DFT results

Compound  Symmetry  Case  Theory  Remark  Result  expt.
Pd2TeSeS2  Pc  -  PET-MAD-S 1.6 (machine-learned potential)  -  volume 23.0 Å³ per atom  -
magnesium tin nitride (MgSnN2)  P3m1, no. 156  under 12 GPa  PBEsol  -  change in volume -7.855 %  -
Hg2STe  P3m1  +1% uniaxial strain along [0001]  PBEsol  -  volume 30.0 Å³ per atom  -
PtBrCl  Cc  +1% biaxial strain in the (010) plane  LDA  -  hole mass (harmonic mean over directions) 1.251 m_e  -
Mg5Zn3S8  R3m  at 10 GPa  PBE  -  volume 15.8 Å³ per atom  -
ordered W0.25Mo0.75S2  Pmm2, no. 25  +1% biaxial strain parallel to (010)  GFN1-xTB (tight binding)  doubtful: it relaxed to a cell whose proportions differ from the given one's by over 8%  mean electron effective mass 0.80 electron masses  -
ordered Na0.5Li0.5PSe2  Cm, no. 8  lattice fixed to that of NaLiAs2Se4  mBJ  -  mean electron effective mass 0.12 electron masses  -
quartz-type gallium(III) phosphate  -  +2.4% biaxial strain parallel to (0001)  PBE+D3(BJ)  doubtful  hole mass (harmonic mean over directions) 5.244 m_e  -
ZrMnSn2  Pmm2, no. 25  antiferromagnetic order between adjacent (010) planes  PBEsol  -  net magnetic moment 0.00 μB per atom  -
Nb2WGe6  C222  -  RPBE  -  volume 16.7 Å³ per atom  -
Ti3Nb2Ru5  P2/m, no. 10  ε = +1.6% along [100], all other strain components zero  r2SCAN  -  density of states within about 0.2 eV of the Fermi level 0.660 states/eV per atom; energy relative to the unstrained cell 3.883 meV/atom; uniaxial stress, positive in tension 5.658 GPa  -
α-elemental iron  -  -  PBEsol  -  density of states within about 0.2 eV of the Fermi level 0.954 states/eV per atom; mean Fermi velocity 4.144 10⁵ m/s; spin polarisation near the Fermi level 44.33 %; largest spin moment on one atom 2.070 μB  ordered moment = 2.2 μB (for Fe, neutron scattering)
Sc5InN6  P2/m, no. 10  -  optB88-vdW  -  computed band gap 0.55 eV  -
HfGe2SiO8  P2/m, no. 10  -  PBEsol  -  formation energy -2.43 eV per atom  -
TaNbO5  Cm  -  LDA  -  computed band gap 2.51 eV  -
ordered Ge0.125Si0.875  I-42m, no. 121  -  GFN1-xTB (tight binding)  -  bulk modulus 82 GPa  -
ordered AlP0.2As0.8  Cm, no. 8  -  r2SCAN  doubtful  mean electron effective mass 0.32 electron masses  -
ordered In1.5Al0.5O3  R3, no. 146  +0.5% biaxial strain parallel to (11-20)  PBEsol  -  energy relative to the unstrained cell 0.405 meV/atom; mean in-plane stress, positive in tension 1.376 GPa  -
calcite-type cobaltous carbonate  -  -  HSEsol  -  computed smallest direct gap 4.631 eV; largest spin moment on one atom 2.741 μB  -
PdNi7  Pmmm, no. 47  (001) biaxial strain, ε∥ = +1.5%, ε⊥ = 0  SevenNet-0 (machine-learned potential)  -  energy relative to the unstrained cell 7.711 meV/atom; mean in-plane stress, positive in tension 6.872 GPa  -
Ge3P4  P63/m, no. 176  -  PBE  doubtful: it includes the strain energy of another functional's geometry  formation energy 0.24 eV per atom  -
In3Sn  Cmmm, no. 65  (010) biaxial strain, ε∥ = +1.5%, ε⊥ = 0  PET-OMAD-S (machine-learned potential)  doubtful: it relaxed to a cell whose proportions differ from the given one's by over 8%  energy relative to the unstrained cell 3.164 meV/atom; mean in-plane stress, positive in tension 1.259 GPa  -
ruthenium oxide (RuO2)  Pa-3, no. 205  -  rVV10  -  volume 9.9 Å³ per atom  RuO2 (P42/mnm): volume = 10.45 Å³/atom (diffraction)
tellurium(IV) oxide (TeO2)  P43212, no. 96  -  PBE  -  elastic constant C44 31.96 GPa  C44 = 26.5 GPa (tetragonal 422, single crystal)